Calculated properties

With HISS+SOC, we obtain for Pb4SrBaTe6 in C2/m, #12 (under uniaxial strain of -3.6% in the [010] direction) (remark: doubtful: the step to a band edge, which was taken from another method's bands, may not hold here) a theoretical smallest direct gap of 1.167 eV.
Calculations on AuLa2Ge in Fm-3m, #225 (lattice parameters set to La2ZnGe values) with r²SCAN yield a density of states within about 0.2 eV of the Fermi level of 1.191 states/eV per atom, a mean Fermi velocity of 2.479 10⁵ m/s, a Drude plasma energy (mean over directions) of 3.240 eV and a resistivity times mean free path, ρλ (mean over directions) of 13.07 10⁻¹⁶ Ω m².
Measurements on unstrained AuKO2 (Pmmm) find a volume of 15.75 Å³/atom (diffraction). Calculations on AuKO2 in Cmcm, #63 (-1.5% biaxial strain parallel to (001)) with GGA-PBEsol yield a volume of 18.7 Å³/atom.
Calculations on Zn2MgSrF8 in Cmmm, #65 (+0.8% biaxial strain parallel to (001)) with r²SCAN yield a longest distance from Zn to its first shell of neighbours of 2.130 Å and a strain normal to the (001) plane of -0.614 %.